Relaxed structures from a DFT study of In on Si's site in ZrSiO4 (I41/amd)

They can include metastable forms and reference structures, such as a clean host or a free molecule. Learned potentials proposed many of the starting structures, and made any amorphous part.

A periodic cell (InO64Si15Zr16, charge -1), relaxed in r2SCAN with forces of up to 0.25 eV/Å left:
96
Lattice="6.6226 -6.6226 5.988 6.6226 6.6226 5.988 -6.6226 -6.6226 5.988" pbc="T T T"
O -1.216 -1.598 2.671
O 1.226 -1.603 2.67
Si 0.005 -1.636 3.735
Zr 3.328 1.658 3.821
O 3.319 -2.866 4.173
O 3.344 -0.436 4.172
O 0.003 -2.878 4.788
O 0.01 -0.453 4.847
Zr 0.002 -4.967 5.234
Si 3.32 -1.648 5.24
O -4.512 -4.958 5.635
O 4.518 -4.969 5.631
O -2.086 -4.965 5.687
O 2.091 -4.961 5.688
O 4.562 1.661 5.695
O 2.113 1.658 5.825
O 2.101 -1.655 6.306
O 4.535 -1.619 6.304
Si -3.324 -4.964 6.742
Si 3.332 -4.964 6.741
Zr 0.004 -1.664 6.709
Zr 6.628 -1.637 6.656
Zr 6.628 4.968 6.662
O 6.634 -6.304 6.841
O 6.61 -3.611 6.831
Si 3.368 1.659 6.802
O 0.006 -6.176 7.135
O 0.003 -3.752 7.135
O 6.627 0.446 7.18
O 6.627 2.878 7.183
O -3.357 -6.183 7.808
O 3.359 -6.184 7.807
O -3.359 -3.747 7.812
O 3.372 -3.746 7.809
O 3.393 0.432 7.858
O 3.392 2.887 7.857
Zr -3.319 -8.263 8.229
Zr 3.33 -8.263 8.235
Si 0.005 -4.964 8.218
In 6.629 -4.949 8.228
Zr 3.329 -1.662 8.231
Si 6.627 1.661 8.248
O -1.221 -8.197 8.608
O 1.231 -8.196 8.604
O -1.222 -1.729 8.608
O 1.23 -1.729 8.608
O 5.408 -1.699 8.656
O 7.845 -1.707 8.655
O -1.211 -4.965 9.285
O 1.223 -4.961 9.283
O 5.413 1.659 9.329
O 7.84 1.658 9.33
O 5.284 -4.993 9.625
O 7.974 -4.974 9.629
Si 0.006 -8.222 9.663
Si 0.004 -1.704 9.665
Si 6.627 -1.67 9.723
Zr 3.311 -4.963 9.81
Zr 3.329 1.659 9.752
Zr 9.924 1.659 9.752
O 3.316 -9.49 10.16
O 3.282 -7.057 10.162
O 3.292 -2.868 10.158
O 9.966 -2.87 10.16
O 3.313 -0.438 10.161
O 9.937 -0.439 10.159
O 0.009 -9.477 10.639
O 0.003 -0.45 10.643
O 0.007 -7.027 10.77
O 0.003 -2.897 10.772
O 6.624 -2.864 10.824
O 6.63 -0.433 10.779
Zr 0.003 -11.587 11.143
Si 3.312 -8.271 11.226
Zr 0.005 -4.961 11.227
Si 3.313 -1.656 11.227
Si 9.942 -1.656 11.227
Zr 6.625 -4.972 11.314
O 2.07 -4.961 11.683
O 4.518 -4.956 11.813
O 2.098 -8.251 12.293
O 4.531 -8.275 12.292
O 2.098 -1.682 12.292
O 4.532 -1.654 12.292
O 8.723 -1.656 12.292
O 11.155 -1.677 12.293
Zr 6.625 -1.642 12.696
Si 3.263 -4.962 12.79
O 6.626 -6.203 13.184
O 6.63 -3.724 13.182
O 3.24 -6.191 13.844
O 3.237 -3.736 13.848
Zr 3.303 -8.286 14.219
Si 6.628 -4.963 14.223
O 5.387 -4.962 15.261
O 7.868 -4.964 15.262

A periodic cell (InO64Si15Zr16, charge +1), relaxed in r2SCAN with forces of up to 0.28 eV/Å left:
96
Lattice="6.6226 -6.6226 5.988 6.6226 6.6226 5.988 -6.6226 -6.6226 5.988" pbc="T T T"
O -1.255 -1.754 2.726
O 1.195 -1.613 2.705
O 1.446 1.407 3.651
Si -0.026 -1.671 3.782
Zr 3.46 1.59 3.895
O 3.29 -2.906 4.155
O 3.343 -0.484 4.175
O 0.003 -2.909 4.832
O -0.052 -0.497 4.901
Zr 0.002 -4.971 5.234
Si 3.267 -1.692 5.239
O 4.458 -5.054 5.558
O 2.057 -4.961 5.647
O -2.181 -4.958 5.652
O 4.636 1.639 5.731
O 2.187 1.647 5.818
O -4.75 -5.02 5.977
O 2.06 -1.692 6.328
O 4.479 -1.585 6.294
Zr 6.543 -1.527 6.588
Si 3.297 -4.993 6.693
Si -3.325 -5.032 6.781
O 6.231 -3.529 6.821
Zr -0.016 -1.663 6.778
Si 3.427 1.644 6.817
Zr 6.569 5.022 6.847
O -0.013 -6.171 7.129
O -0.003 -3.74 7.162
O 6.692 0.5 7.151
O 6.647 2.935 7.177
O 6.144 -6.045 7.682
O 3.238 -6.216 7.756
O 3.362 -3.771 7.766
O -3.207 -6.223 7.853
O -3.457 -3.792 7.858
O 3.387 0.428 7.879
O 3.41 2.87 7.867
In 7.459 -4.259 8.099
Zr -3.317 -8.301 8.222
Zr 3.292 -8.291 8.234
Si 0.052 -4.962 8.22
Zr 3.293 -1.669 8.239
Si 6.638 1.701 8.234
O -1.228 -8.217 8.583
O 1.218 -8.178 8.58
O 7.792 -1.917 8.614
O 5.368 -1.562 8.628
O -1.225 -1.587 8.712
O 1.203 -1.586 8.714
O 5.522 -5.423 8.911
O 1.294 -4.952 9.27
O -1.14 -4.915 9.317
O 5.423 1.652 9.315
O 7.855 1.671 9.298
Si -0.003 -8.165 9.633
Zr 3.392 -5.02 9.627
Si 6.566 -1.699 9.696
Zr 3.333 1.642 9.724
Zr 9.917 1.64 9.676
Si -0.007 -1.556 9.807
O 3.31 -7.092 10.145
O 3.315 -2.889 10.121
O 9.853 -0.469 10.117
O 3.222 -9.54 10.193
O 9.987 -2.9 10.159
O 3.243 -0.427 10.201
O 0.02 -9.405 10.639
O -0.012 -6.966 10.733
O 6.536 -2.989 10.685
O 0.004 -2.803 10.845
O 6.662 -0.489 10.77
O -0.034 -0.354 10.936
Zr -0.131 -11.429 11.152
Si 3.281 -8.302 11.236
Zr 0.109 -4.871 11.215
Si 3.271 -1.684 11.227
Si 9.922 -1.677 11.219
Zr 6.77 -5.056 11.261
O 4.613 -4.999 11.528
O 2.166 -4.961 11.605
O 2.06 -8.265 12.307
O 4.499 -8.345 12.327
O 2.065 -1.65 12.332
O 4.52 -1.688 12.26
O 8.692 -1.731 12.267
O 11.13 -1.637 12.312
Si 3.408 -4.975 12.647
Zr 6.605 -1.662 12.681
O 6.676 -3.734 13.134
O 6.667 -6.18 13.176
O 3.363 -6.195 13.739
O 3.378 -3.766 13.74
Zr 3.334 -8.262 14.222
Si 6.67 -4.938 14.219
O 5.412 -4.932 15.249
O 7.863 -4.941 15.327

A periodic cell (InO64Si15Zr16, charge +3), relaxed in r2SCAN with forces of up to 0.57 eV/Å left:
96
Lattice="6.6226 -6.6226 5.988 6.6226 6.6226 5.988 -6.6226 -6.6226 5.988" pbc="T T T"
O -1.209 -1.573 2.623
O 1.195 -1.6 2.629
Si -0.01 -1.623 3.73
Zr 3.421 1.545 3.886
O 3.291 -2.935 4.156
O 3.315 -0.508 4.182
O -0.02 -2.876 4.766
O -0.031 -0.439 4.83
Zr 0.024 -4.958 5.229
Si 3.26 -1.726 5.235
O 4.494 -5.116 5.579
O -2.146 -5.016 5.593
O 2.079 -4.971 5.651
O 4.618 1.6 5.716
O 2.176 1.63 5.763
O -4.744 -4.998 6.048
O 2.059 -1.71 6.321
O 4.485 -1.661 6.295
Si -3.244 -5.086 6.748
Si 3.31 -5.013 6.713
Zr -0.01 -1.649 6.724
Zr 6.494 -1.504 6.663
Si 3.401 1.631 6.792
Zr 6.618 4.831 6.76
O 6.133 -3.848 6.991
O -0.018 -6.182 7.135
O -0.044 -3.736 7.138
O 6.697 0.448 7.143
O 6.641 2.855 7.149
O -3.185 -6.247 7.848
O 3.259 -6.213 7.81
O -3.254 -3.793 7.799
O 3.342 -3.781 7.779
O 3.373 0.409 7.849
O 3.412 2.862 7.838
O 5.778 -5.26 7.963
In 7.884 -3.901 7.979
Zr -3.299 -8.325 8.222
Zr 3.288 -8.289 8.229
Si -0.009 -4.96 8.2
Zr 3.271 -1.693 8.244
Si 6.656 1.647 8.235
O -1.22 -8.301 8.634
O 1.216 -8.276 8.642
O 7.797 -1.847 8.62
O 5.384 -1.58 8.62
O -1.195 -1.578 8.701
O 1.216 -1.612 8.692
O 5.401 -5.012 9.211
O -1.183 -4.953 9.316
O 1.211 -4.947 9.275
O 5.435 1.631 9.286
O 7.866 1.65 9.291
O 8.009 -5.118 9.512
Si -0.006 -8.261 9.695
Zr 3.231 -4.993 9.705
Si 6.562 -1.663 9.727
Zr 3.371 1.63 9.684
Zr 9.918 1.627 9.692
Si 0.022 -1.597 9.784
O 3.308 -2.884 10.127
O 9.956 -2.907 10.135
O 9.88 -0.472 10.118
O 3.288 -9.55 10.173
O 3.259 -7.097 10.174
O 3.252 -0.425 10.189
O 6.569 -2.923 10.732
O -0.02 -9.462 10.8
O -0.02 -7.034 10.772
O 0.007 -2.86 10.807
O 6.661 -0.444 10.772
O 0.011 -0.411 10.937
Zr -0.097 -11.539 11.058
Si 3.269 -8.329 11.242
Zr 6.754 -4.991 11.216
Zr 0.054 -4.939 11.181
Si 3.297 -1.675 11.223
Si 9.928 -1.691 11.214
O 4.577 -4.99 11.549
O 2.118 -4.963 11.629
O 2.04 -8.407 12.331
O 4.503 -8.287 12.314
O 2.082 -1.685 12.31
O 4.534 -1.68 12.273
O 8.713 -1.704 12.29
O 11.161 -1.65 12.281
Si 3.384 -4.974 12.66
Zr 6.619 -1.662 12.703
O 6.68 -6.192 13.137
O 6.686 -3.743 13.116
O 3.33 -6.199 13.743
O 3.36 -3.775 13.756
Zr 3.419 -8.216 14.234
Si 6.681 -4.958 14.175
O 5.428 -4.965 15.226
O 7.862 -4.951 15.313

A periodic cell (InO64Si15Zr16, atomic moments summing to 0.9 μB), relaxed in r2SCAN with forces of up to 0.20 eV/Å left:
96
Lattice="6.6226 -6.6226 5.988 6.6226 6.6226 5.988 -6.6226 -6.6226 5.988" pbc="T T T"
O -1.212 -1.622 2.661
O 1.222 -1.619 2.694
Si -0.007 -1.648 3.75
O 1.407 1.375 3.698
Zr 3.39 1.624 3.862
O 3.317 -2.897 4.183
O 3.371 -0.467 4.17
O -0.011 -2.894 4.796
O -0.07 -0.485 4.882
Zr -0.006 -4.972 5.243
Si 3.298 -1.669 5.242
O 4.484 -5.053 5.605
O -4.586 -4.975 5.713
O 2.073 -4.973 5.687
O -2.12 -4.942 5.69
O 4.582 1.641 5.719
O 2.133 1.679 5.839
O 2.073 -1.659 6.304
O 4.501 -1.586 6.312
Zr 6.591 -1.576 6.622
Si 3.318 -4.978 6.736
Zr -0.015 -1.683 6.738
Zr 6.615 4.969 6.721
Si -3.337 -4.993 6.761
O 6.324 -3.561 6.775
Si 3.383 1.66 6.822
O 6.643 -6.201 7.005
O -0.01 -6.182 7.137
O -0.001 -3.755 7.147
O 6.647 0.461 7.176
O 6.63 2.89 7.184
O -3.298 -6.217 7.81
O 3.338 -6.183 7.821
O 3.355 -3.745 7.787
O -3.465 -3.788 7.85
O 3.368 0.436 7.879
O 3.411 2.889 7.873
Zr -3.316 -8.281 8.238
Zr 3.321 -8.267 8.236
Si 0.019 -4.971 8.222
In 6.989 -4.566 8.247
Zr 3.309 -1.663 8.237
Si 6.619 1.672 8.251
O -1.219 -8.221 8.593
O 1.234 -8.175 8.596
O 7.801 -1.824 8.623
O 1.212 -1.684 8.643
O -1.237 -1.695 8.655
O 5.374 -1.641 8.664
O 1.238 -4.96 9.286
O -1.193 -4.948 9.297
O 5.406 1.646 9.334
O 7.833 1.658 9.327
O 5.382 -4.966 9.476
Si 0.007 -8.204 9.647
Si -0.006 -1.665 9.713
Si 6.598 -1.68 9.714
Zr 9.904 1.637 9.736
Zr 3.331 -4.975 9.75
Zr 3.312 1.652 9.767
O 9.879 -0.468 10.132
O 3.284 -9.496 10.164
O 3.323 -7.06 10.173
O 3.291 -2.882 10.152
O 9.961 -2.897 10.173
O 3.282 -0.435 10.185
O 0.033 -9.455 10.628
O -0.008 -0.429 10.747
O -0.012 -7.01 10.755
O 0.003 -2.872 10.802
O 6.615 -2.921 10.769
O 6.652 -0.459 10.78
Zr -0.064 -11.544 11.14
Si 3.299 -8.284 11.236
Zr 0.036 -4.934 11.228
Si 3.298 -1.669 11.23
Si 9.931 -1.668 11.225
Zr 6.661 -5.027 11.312
O 2.096 -4.963 11.657
O 4.538 -4.975 11.722
O 2.072 -8.259 12.29
O 4.501 -8.33 12.329
O 2.083 -1.673 12.308
O 4.531 -1.685 12.278
O 8.72 -1.685 12.297
O 11.156 -1.64 12.289
Si 3.299 -4.974 12.75
Zr 6.622 -1.655 12.691
O 6.622 -6.206 13.186
O 6.632 -3.733 13.169
O 3.266 -6.205 13.808
O 3.278 -3.756 13.82
Zr 3.293 -8.299 14.226
Si 6.63 -4.96 14.222
O 5.384 -4.966 15.26
O 7.854 -4.961 15.281

A periodic cell (InO64Si15Zr16, charge +2, atomic moments summing to 0.9 μB), relaxed in r2SCAN with forces of up to 0.56 eV/Å left:
96
Lattice="6.6226 -6.6226 5.988 6.6226 6.6226 5.988 -6.6226 -6.6226 5.988" pbc="T T T"
O 1.19 -1.579 2.641
O -1.218 -1.682 2.657
Si -0.008 -1.651 3.749
Zr 3.437 1.572 3.901
O 3.29 -2.914 4.151
O 3.319 -0.493 4.172
O 0.015 -2.895 4.788
O -0.042 -0.472 4.86
Zr 0.024 -4.961 5.225
Si 3.261 -1.704 5.234
O 4.501 -5.087 5.587
O -2.159 -4.973 5.624
O 2.085 -4.956 5.659
O 4.627 1.621 5.721
O 2.18 1.645 5.797
O -4.742 -5.025 6.003
O 2.06 -1.701 6.326
O 4.481 -1.617 6.284
Zr 6.524 -1.563 6.577
Si 3.324 -4.995 6.714
Si -3.284 -5.052 6.762
O 6.257 -3.616 6.83
Zr -0.01 -1.648 6.754
Si 3.415 1.641 6.804
Zr 6.608 4.848 6.769
O -0.019 -6.165 7.117
O -0.025 -3.729 7.147
O 6.692 0.443 7.145
O 6.657 2.859 7.156
O -3.204 -6.228 7.849
O 3.26 -6.202 7.8
O -3.38 -3.786 7.827
O 3.381 -3.776 7.792
O 3.424 2.871 7.848
O 3.388 0.423 7.863
In 7.682 -4.076 8.045
O 5.923 -5.749 8.079
Zr -3.302 -8.308 8.215
Zr 3.297 -8.283 8.225
Si 0.006 -4.954 8.201
Zr 3.293 -1.674 8.234
Si 6.655 1.634 8.233
O -1.222 -8.225 8.578
O 1.225 -8.18 8.577
O 7.809 -1.902 8.618
O 5.382 -1.587 8.616
O -1.209 -1.576 8.707
O 1.214 -1.59 8.706
O 5.441 -5.254 9.234
O -1.177 -4.932 9.306
O 1.231 -4.949 9.271
O 5.436 1.636 9.3
O 7.868 1.644 9.295
Si 0.002 -8.179 9.622
O 8.034 -5.161 9.595
Zr 3.263 -4.993 9.698
Si 6.572 -1.683 9.699
Zr 3.36 1.641 9.7
Zr 9.927 1.633 9.694
Si 0.009 -1.564 9.797
O 3.306 -2.881 10.124
O 9.987 -2.903 10.148
O 9.873 -0.467 10.116
O 3.256 -9.538 10.175
O 3.301 -7.089 10.156
O 3.259 -0.42 10.191
O 0.022 -9.416 10.637
O -0.018 -6.99 10.732
O 6.554 -2.95 10.711
O 0.007 -2.837 10.818
O 6.67 -0.465 10.757
O -0.008 -0.382 10.954
Zr -0.099 -11.434 11.093
Si 3.285 -8.31 11.234
Zr 0.069 -4.926 11.196
Si 3.289 -1.673 11.22
Si 9.937 -1.679 11.212
Zr 6.75 -5.019 11.257
O 2.13 -4.964 11.624
O 4.579 -4.977 11.561
O 2.06 -8.316 12.306
O 4.509 -8.322 12.319
O 2.078 -1.674 12.313
O 4.529 -1.679 12.259
O 8.715 -1.714 12.271
O 11.158 -1.631 12.295
Si 3.383 -4.97 12.669
Zr 6.618 -1.655 12.669
O 6.682 -3.726 13.131
O 6.668 -6.179 13.157
O 3.343 -6.195 13.75
O 3.352 -3.765 13.758
Zr 3.374 -8.238 14.223
Si 6.677 -4.941 14.197
O 5.42 -4.942 15.235
O 7.873 -4.945 15.31

A periodic cell (InO64Si15Zr16, charge -3), relaxed in r2SCAN with forces of up to 0.31 eV/Å left:
96
Lattice="6.6226 -6.6226 5.988 6.6226 6.6226 5.988 -6.6226 -6.6226 5.988" pbc="T T T"
O -1.204 -1.625 2.633
O 1.231 -1.679 2.707
Si -0.023 -1.63 3.756
Zr 3.161 1.622 3.764
O 1.352 0.593 4.047
O 3.568 -0.496 4.104
O 3.306 -2.899 4.184
O 0.024 -2.92 4.777
O -0.428 -0.599 4.951
Zr 0.006 -4.981 5.224
Si 3.313 -1.639 5.208
O -2.08 -5.023 5.632
O 4.477 -5.03 5.592
O 2.075 -4.972 5.685
O -4.506 -4.862 5.673
O 4.547 1.669 5.691
O 2.111 1.995 5.789
O 2.049 -1.591 6.229
O 4.481 -1.592 6.327
Zr 6.582 -1.668 6.643
Si 3.327 -4.954 6.729
Si -3.275 -4.939 6.738
Zr -0.055 -1.69 6.727
Zr 6.637 5.073 6.713
Si 3.346 1.748 6.767
O 6.312 -3.611 6.878
O 6.682 -6.206 6.996
O 0.003 -6.195 7.142
O -0.019 -3.769 7.143
O 6.614 0.455 7.143
O 6.632 2.897 7.162
O -3.336 -6.192 7.77
O 3.365 -6.161 7.808
O -3.067 -3.71 7.758
O 3.339 -3.71 7.762
O 3.275 0.486 7.8
O 3.428 2.924 7.884
Zr -3.306 -8.27 8.224
Zr 3.348 -8.236 8.234
Si 0.004 -4.984 8.24
Zr 3.308 -1.629 8.202
Si 6.62 1.671 8.212
In 7.294 -4.677 8.354
O -1.19 -8.262 8.573
O 1.254 -8.215 8.618
O 1.23 -1.701 8.619
O 7.81 -1.676 8.614
O -1.214 -1.645 8.64
O 5.367 -1.623 8.677
O -1.212 -4.997 9.31
O 1.249 -4.953 9.275
O 5.405 1.637 9.297
O 7.838 1.641 9.297
O 5.44 -4.942 9.471
Si 0.013 -8.236 9.659
Zr 3.478 -4.947 9.747
Si 0.015 -1.664 9.695
Si 6.61 -1.676 9.714
Zr 9.925 1.643 9.724
Zr 3.307 1.682 9.738
O 3.314 -2.853 10.136
O 9.947 -2.854 10.119
O 3.27 -0.419 10.145
O 9.903 -0.441 10.14
O 3.354 -9.474 10.164
O 3.3 -7.048 10.165
O 0.008 -9.483 10.654
O 0.03 -0.424 10.712
O 0 -7.041 10.758
O 0.005 -2.865 10.777
O 6.644 -2.878 10.806
O 6.65 -0.444 10.778
Si 3.3 -8.263 11.236
Zr 6.653 -5.104 11.245
Zr -0.004 -4.941 11.195
Si 9.938 -1.66 11.209
Si 3.309 -1.644 11.21
Zr -0.041 -11.571 11.254
O 4.52 -4.986 11.736
O 2.079 -4.947 11.653
O 2.058 -8.298 12.273
O 2.106 -1.67 12.291
O 4.538 -1.639 12.263
O 8.738 -1.637 12.299
O 11.161 -1.648 12.269
O 4.463 -8.3 12.362
Si 3.273 -4.968 12.741
Zr 6.639 -1.684 12.684
O 6.679 -6.203 13.18
O 6.603 -3.727 13.191
O 3.252 -6.194 13.805
O 3.288 -3.745 13.813
Zr 3.297 -8.306 14.221
Si 6.633 -4.96 14.231
O 5.386 -4.998 15.267
O 7.861 -4.936 15.29

A periodic cell (InO64Si15Zr16, charge -2, atomic moments summing to 0.7 μB), relaxed in r2SCAN with forces of up to 0.16 eV/Å left:
96
Lattice="6.6226 -6.6226 5.988 6.6226 6.6226 5.988 -6.6226 -6.6226 5.988" pbc="T T T"
O -1.209 -1.636 2.648
O 1.232 -1.629 2.721
Si -0.022 -1.663 3.752
O 1.352 0.934 3.848
Zr 3.278 1.647 3.813
O 3.48 -0.466 4.144
O 3.317 -2.889 4.183
O 0.004 -2.929 4.783
O -0.236 -0.559 4.924
Zr 0.003 -4.992 5.231
Si 3.316 -1.646 5.226
O 4.475 -5.032 5.588
O -2.09 -4.992 5.658
O 2.075 -4.971 5.684
O -4.524 -4.893 5.672
O 4.554 1.667 5.683
O 2.119 1.851 5.818
O 2.064 -1.612 6.255
O 4.496 -1.587 6.325
Zr 6.597 -1.636 6.634
Si -3.3 -4.952 6.743
Si 3.325 -4.962 6.729
Zr -0.028 -1.698 6.731
Zr 6.629 5.052 6.699
O 6.295 -3.591 6.832
Si 3.369 1.71 6.792
O 6.633 -6.221 6.957
O 0.003 -6.196 7.141
O -0.01 -3.772 7.145
O 6.618 0.457 7.15
O 6.635 2.898 7.173
O -3.331 -6.186 7.791
O 3.363 -6.171 7.806
O -3.207 -3.724 7.797
O 3.348 -3.722 7.769
O 3.326 0.462 7.83
O 3.431 2.91 7.877
Zr -3.31 -8.263 8.235
Zr 3.34 -8.247 8.23
Si 0.016 -4.986 8.234
Zr 3.318 -1.642 8.219
Si 6.62 1.67 8.222
In 7.131 -4.703 8.281
O -1.204 -8.243 8.587
O 1.248 -8.207 8.607
O -1.221 -1.68 8.638
O 1.23 -1.704 8.62
O 7.823 -1.712 8.61
O 5.379 -1.643 8.677
O -1.203 -4.986 9.304
O 1.248 -4.96 9.281
O 5.411 1.633 9.312
O 7.837 1.642 9.305
O 5.413 -4.936 9.49
Si 0.014 -8.227 9.655
Zr 3.439 -4.953 9.75
Si 0.011 -1.677 9.69
Si 6.622 -1.688 9.708
Zr 9.917 1.649 9.728
Zr 3.314 1.672 9.746
O 3.303 -2.86 10.144
O 9.93 -2.869 10.141
O 9.904 -0.447 10.135
O 3.33 -9.48 10.159
O 3.321 -7.051 10.161
O 3.279 -0.423 10.161
O 0.029 -9.474 10.646
O 0.018 -0.433 10.698
O -0.001 -7.032 10.756
O 0.009 -2.875 10.78
O 6.677 -2.901 10.79
O 6.652 -0.462 10.779
Zr -0.045 -11.576 11.198
Si 3.307 -8.267 11.228
Zr 0.024 -4.94 11.211
Si 3.308 -1.651 11.219
Si 9.935 -1.658 11.215
Zr 6.63 -5.059 11.286
O 2.085 -4.951 11.658
O 4.522 -4.978 11.743
O 2.075 -8.275 12.275
O 4.493 -8.3 12.332
O 2.105 -1.665 12.304
O 4.541 -1.656 12.267
O 8.734 -1.65 12.298
O 11.16 -1.652 12.27
Zr 6.638 -1.674 12.691
Si 3.276 -4.96 12.75
O 6.65 -6.209 13.184
O 6.606 -3.732 13.181
O 3.261 -6.188 13.809
O 3.28 -3.738 13.818
Zr 3.3 -8.286 14.213
Si 6.632 -4.964 14.228
O 5.386 -4.984 15.264
O 7.865 -4.949 15.276

A periodic cell (InO64Si15Zr16, charge -2, atomic moments summing to 0.7 μB), relaxed in r2SCAN with forces of up to 0.19 eV/Å left:
96
Lattice="6.6226 -6.6226 5.988 6.6226 6.6226 5.988 -6.6226 -6.6226 5.988" pbc="T T T"
O 0.39 0.226 0.683
O -1.221 -1.696 2.636
O 1.244 -1.67 2.667
Si 0.001 -1.597 3.708
Zr 3.268 1.652 3.796
O 3.327 -2.89 4.185
O 3.321 -0.453 4.165
O 0.003 -2.845 4.779
O -0.019 -0.425 4.844
Zr 0.02 -4.948 5.23
Si 3.323 -1.662 5.24
O -4.452 -4.877 5.591
O -2.054 -4.984 5.686
O 2.112 -5.003 5.689
O 4.545 -5.007 5.651
O 4.55 1.633 5.685
O 2.105 1.62 5.795
O 4.537 -1.661 6.312
O 2.101 -1.646 6.299
Zr 6.641 4.898 6.611
Si -3.305 -4.963 6.732
Si 3.349 -4.974 6.75
Zr 6.624 -1.809 6.72
Zr 0.002 -1.661 6.696
Si 3.356 1.632 6.786
O 6.603 -3.779 6.979
O 0.013 -6.183 7.145
O 0.021 -3.764 7.128
O 6.63 0.379 7.188
O 6.643 2.819 7.153
O -3.378 -6.197 7.783
O 3.43 -6.177 7.839
O -3.306 -3.752 7.804
O 3.311 -3.737 7.787
O 3.366 2.866 7.833
O 3.382 0.413 7.851
Zr -3.323 -8.284 8.229
Zr 3.338 -8.278 8.235
Si 0 -4.968 8.225
Zr 3.319 -1.681 8.236
Si 6.641 1.61 8.232
In 6.451 -5.412 8.302
O -1.219 -8.251 8.635
O 1.231 -8.243 8.64
O -1.235 -1.795 8.574
O 1.221 -1.732 8.597
O 5.398 -1.709 8.694
O 7.846 -1.723 8.671
O -1.222 -4.986 9.282
O 1.215 -4.98 9.292
O 5.426 1.654 9.316
O 7.851 1.652 9.322
O 7.935 -4.814 9.558
Si -0.019 -1.744 9.637
Si 0.005 -8.265 9.699
O 5.239 -4.58 9.659
Si 6.633 -1.667 9.741
Zr 3.343 1.66 9.741
Zr 3.312 -4.952 9.824
Zr 9.946 1.641 9.757
O 3.332 -9.49 10.144
O 3.237 -2.854 10.148
O 3.322 -7.062 10.164
O 9.974 -2.878 10.175
O 9.94 -0.45 10.153
O 3.303 -0.43 10.179
O -0.094 -0.476 10.572
O 0.015 -9.508 10.712
O 0.001 -7.071 10.79
O 0.008 -2.93 10.756
O 6.637 -0.407 10.774
O 6.68 -2.799 10.903
Zr 0.049 -11.623 11.168
Si 3.311 -8.283 11.224
Zr -0.004 -5.032 11.228
Si 3.316 -1.662 11.227
Si 9.949 -1.656 11.228
Zr 6.625 -4.897 11.292
O 2.074 -4.983 11.691
O 4.521 -5.027 11.816
O 2.094 -8.295 12.291
O 4.524 -8.279 12.289
O 2.12 -1.765 12.297
O 4.544 -1.657 12.287
O 11.17 -1.662 12.285
O 8.742 -1.632 12.311
Zr 6.639 -1.628 12.728
Si 3.268 -4.996 12.795
O 6.624 -6.211 13.183
O 6.638 -3.734 13.183
O 3.274 -3.766 13.847
O 3.236 -6.219 13.852
Zr 3.3 -8.314 14.218
Si 6.629 -4.979 14.225
O 5.39 -4.955 15.262
O 7.874 -4.975 15.261

A periodic cell (InO64Si15Zr16, charge -3), relaxed in r2SCAN with forces of up to 0.23 eV/Å left:
96
Lattice="6.6226 -6.6226 5.988 6.6226 6.6226 5.988 -6.6226 -6.6226 5.988" pbc="T T T"
O 1.197 -1.63 2.647
O -1.245 -1.712 2.668
Si -0.019 -1.686 3.733
Zr 3.245 1.728 3.736
O 3.307 -2.87 4.154
O 3.338 -0.432 4.162
O 0.027 -2.939 4.77
O -0.023 -0.485 4.826
Zr 0.032 -5.083 5.188
Si 3.334 -1.652 5.229
O -4.474 -5.064 5.637
O -2.05 -4.977 5.643
O 4.508 -4.929 5.623
O 2.084 1.597 5.646
O 4.517 1.651 5.646
O 2.096 -4.973 5.657
O 2.122 -1.678 6.298
O 4.55 -1.685 6.301
Zr 6.598 4.952 6.648
Si -3.265 -4.983 6.714
Si 3.325 -4.985 6.727
Zr 6.662 -1.765 6.736
Zr 0.027 -1.67 6.691
Si 3.3 1.608 6.714
O 6.477 -6.323 6.918
O 6.765 -3.762 6.988
O 0.005 -6.197 7.122
O 0.013 -3.774 7.125
O 6.578 0.417 7.107
O 6.612 2.845 7.156
O -3.245 -6.174 7.808
O 3.321 -6.228 7.759
O 3.327 -3.779 7.809
O -3.345 -3.739 7.758
O 3.336 0.388 7.787
O 3.299 2.821 7.798
Zr 3.305 -8.309 8.196
Zr -3.34 -8.242 8.243
Si 0.003 -4.979 8.212
Zr 3.403 -1.712 8.239
Si 6.621 1.603 8.196
In 7.265 -5.218 8.466
O -1.226 -8.282 8.646
O 1.235 -8.269 8.636
O -1.186 -1.686 8.57
O 1.274 -1.737 8.62
O 7.874 -1.477 8.554
O 5.495 -1.863 8.652
O -1.236 -4.993 9.266
O 1.22 -5.006 9.279
O 5.414 1.579 9.289
O 7.847 1.623 9.271
O 5.366 -4.996 9.454
Si 0.01 -8.29 9.698
Zr 3.41 -4.994 9.748
Si 0.022 -1.717 9.652
Zr 3.315 1.615 9.709
Zr 9.944 1.66 9.724
Si 6.757 -2.007 9.769
O 7.674 -3.44 9.888
O 3.318 -9.542 10.138
O 3.322 -7.098 10.113
O 10.144 -2.825 10.1
O 3.368 -0.474 10.118
O 3.3 -2.898 10.191
O 9.936 -0.414 10.173
O 0.01 -9.533 10.711
O -0.017 -2.922 10.745
O 0.005 -0.481 10.672
O -0.003 -7.078 10.766
O 6.772 -0.582 10.758
O 5.93 -2.775 11.087
Si 3.334 -8.304 11.188
Zr -0.012 -5.014 11.197
Zr 6.566 -4.811 11.218
Si 3.31 -1.657 11.234
Si 9.937 -1.664 11.203
Zr -0.004 -11.622 11.255
O 2.06 -4.991 11.662
O 4.497 -5.026 11.731
O 2.117 -8.269 12.241
O 4.542 -8.305 12.263
O 8.7 -1.758 12.251
O 2.051 -1.67 12.256
O 11.126 -1.689 12.3
O 4.416 -1.464 12.406
Si 3.261 -4.967 12.743
Zr 6.546 -1.661 12.707
O 6.647 -6.219 13.16
O 6.674 -3.753 13.209
O 3.295 -6.176 13.818
O 3.276 -3.728 13.789
Zr 3.29 -8.259 14.185
Si 6.642 -5.01 14.229
O 5.392 -4.984 15.264
O 7.869 -5.023 15.289
